{"formula": "LaLuAl2O6", "sg": "I-42m", "xc": "PBEsol", "remark": "without LO-TO splitting", "ω_max(Γ) [1/cm]": 758}
{"formula": "L10 NiFe", "case": "at 15 GPa", "xc": "SevenNet-l3i5 (machine-learned potential)", "remark": "without LO-TO splitting", "ω_max(Γ) [1/cm]": 293}
{"formula": "CdSbS2Br", "sg": "C2/m, No. 12", "case": "+3% uniaxial strain along [100], other dimensions held", "xc": "r²SCAN", "remark": "without LO-TO splitting", "ω_max(Γ) [1/cm]": 330}
{"formula": "sodium carbonate", "sg": "C2/m, No. 12", "xc": "PBEsol", "remark": "without LO-TO splitting", "ω_max(Γ) [1/cm]": 1439, "experimental value": "Na2CO3 (C2/m): highest zone-centre phonon = 1425 cm⁻¹ (film, 80 K, infrared absorption)"}
{"formula": "tungsten diarsenide", "sg": "P63/mmc, No. 194", "xc": "MACE-MPA-0 (machine-learned potential)", "remark": "without LO-TO splitting", "ω_max(Γ) [1/cm]": 280}
{"formula": "SiGe7", "sg": "P-43m", "case": "+2% biaxial strain in the (110) plane, other dimensions held", "xc": "GFN1-xTB (tight binding)", "remark": "without LO-TO splitting", "ω_max(Γ) [1/cm]": 282}
{"formula": "B2 rhodium aluminide", "case": "at 6 GPa", "xc": "PET-OMAD-S (machine-learned potential)", "remark": "without LO-TO splitting", "ω_max(Γ) [1/cm]": 300}
{"formula": "zinc blende gallium nitride", "case": "+2.4% biaxial strain in the (001) plane", "xc": "PBEsol", "remark": "without LO-TO splitting", "ω_max(Γ) [1/cm]": 521, "experimental value": "unstrained GaN (F-43m): highest zone-centre phonon = 552 cm⁻¹"}
{"formula": "zinc blende SiGe", "case": "+1.6% biaxial strain in the (110) plane, other dimensions held", "xc": "Tersoff (force field)", "remark": "without LO-TO splitting", "ω_max(Γ) [1/cm]": 433, "experimental value": "Si0.5Ge0.5 (diamond-type random alloy, Fd-3m): highest zone-centre phonon = 490 cm⁻¹ (film, 300 K, Raman scattering)"}
{"formula": "cadmium bromide", "case": "2D form, +0.75% biaxial strain in its plane", "xc": "PBE", "remark": "without LO-TO splitting", "ω_max(Γ) [1/cm]": 167}
{"formula": "PtNiSi", "sg": "F-43m, No. 216", "xc": "PBEsol", "remark": "without LO-TO splitting", "ω_max(Γ) [1/cm]": 280}
{"formula": "NaCsSe", "sg": "P4/nmm, No. 129", "xc": "PET-OMat-S (machine-learned potential)", "remark": "without LO-TO splitting", "ω_max(Γ) [1/cm]": 210}
{"formula": "W2SeTe3", "sg": "P3m1", "case": "at 4.5 GPa", "xc": "PET-OMAD-S+D3(BJ) (machine-learned potential)", "remark": "without LO-TO splitting", "ω_max(Γ) [1/cm]": 289}
{"formula": "cubic perovskite cesium calcium chloride", "sg": "Pm-3m, No. 221", "case": "+1.5% biaxial strain in the (110) plane", "xc": "LDA", "remark": "without LO-TO splitting", "ω_max(Γ) [1/cm]": 303}
{"formula": "Ge3C", "sg": "P-3m1, No. 164", "xc": "PET-OMat-S (machine-learned potential)", "remark": "without LO-TO splitting", "ω_max(Γ) [1/cm]": 834}
{"formula": "wurtzite cadmium telluride", "case": "-0.5% biaxial strain in the (0001) plane", "xc": "PBEsol", "remark": "without LO-TO splitting", "ω_max(Γ) [1/cm]": 145, "experimental value": "unstrained CdTe (F-43m): highest zone-centre phonon = 141 cm⁻¹ (Raman scattering)"}
{"formula": "Li2BiPF12", "sg": "P-1, No. 2", "xc": "PET-MAD-S 1.6 (machine-learned potential)", "remark": "without LO-TO splitting", "ω_max(Γ) [1/cm]": 849}
{"formula": "rock salt sodium chloride", "case": "+2% uniaxial strain along [001]", "xc": "revPBE", "remark": "without LO-TO splitting", "ω_max(Γ) [1/cm]": 137, "experimental value": "NaCl (Fm-3m): highest zone-centre phonon = 164 cm⁻¹ (film, far-infrared transmission)"}
{"formula": "InGaAs2", "sg": "P3m1, No. 156", "case": "on the lattice of InGaSb2", "xc": "PET-MAD-S 1.6 (machine-learned potential)", "remark": "without LO-TO splitting", "ω_max(Γ) [1/cm]": 181}
{"formula": "HfNCl", "sg": "R-3m", "xc": "PBE+D3(BJ)", "remark": "without LO-TO splitting", "ω_max(Γ) [1/cm]": 620, "experimental value": "highest zone-centre phonon = 633 cm⁻¹ (Raman spectroscopy)"}
{"formula": "MoAl2", "sg": "P4/mmm, No. 123", "case": "+0.75% biaxial strain in the (001) plane", "xc": "r²SCAN", "remark": "without LO-TO splitting", "ω_max(Γ) [1/cm]": 370}
{"formula": "La2PtGeO6", "sg": "R-3, No. 148", "xc": "MACE-MPA-0 (machine-learned potential)", "remark": "without LO-TO splitting", "ω_max(Γ) [1/cm]": 539}
{"formula": "CsCl-type ruthenium aluminide", "case": "-0.5% biaxial strain in the (111) plane", "xc": "PET-MAD-S 1.6 (machine-learned potential)", "remark": "without LO-TO splitting", "ω_max(Γ) [1/cm]": 329}
{"formula": "half-Heusler ZrPdSn", "case": "+1.5% biaxial strain in the (111) plane", "xc": "PBE", "remark": "without LO-TO splitting", "ω_max(Γ) [1/cm]": 188}